Pd2Hg5 (P4/mbm): theory against experiment

### Volume
| source | value | notes |
|---|---|---|
| measured | 19.39 Å³/atom | diffraction |
| r²SCAN | 20.26 Å³/atom | calculated |